Calculated properties

compound	symmetry	method	atomic volume [Å³ per atom]	observed
KSbSe2	P-1	r2SCAN0	31	volume = 30.48 Å³/atom (diffraction)
AlB2-type YB2	P6/mmm	SCAN	12	volume = 12.12 Å³/atom (diffraction)